{"compound": "hexagonal Ni2SeS", "space_group": "#187", "method": "PET-MAD-S 1.6 (machine-learned potential)", "V/N [Å³/atom]": 14.2}
{"compound": "tetragonal Cd2SSe", "space_group": "#123", "system": "uniaxially strained by +0.8% along [001]", "method": "PBEsol+D3", "V/N [Å³/atom]": 20.9}
{"compound": "monoclinic HfSSe", "space_group": "#10", "system": "uniaxially strained by -0.5% along [001]", "method": "PET-OMat-S+D3(BJ) (machine-learned potential)", "V/N [Å³/atom]": 22.9}
{"compound": "rhombohedral BiAsSTe2", "space_group": "#160", "method": "r2SCAN+D3(BJ)", "V/N [Å³/atom]": 28.0}
{"compound": "monoclinic HfO2", "space_group": "#14", "system": "uniaxially strained by -3% along [010]", "experimental value": "unstrained HfO2 (P21/c): volume 11.53 Å³/atom (diffraction)", "method": "PET-OMAD-S (machine-learned potential)", "V/N [Å³/atom]": 11.3}
{"compound": "YSc3InN5", "space_group": "Cm", "method": "PBE", "V/N [Å³/atom]": 12.5}
{"compound": "monoclinic Mo4S5Se3", "space_group": "#6", "system": "Pm ordering, 35% unlike pairs", "method": "SevenNet-l3i5+D3(BJ) (machine-learned potential)", "V/N [Å³/atom]": 18.2}
{"compound": "BaSnSTe", "space_group": "Pmm2", "method": "WC", "V/N [Å³/atom]": 33.2}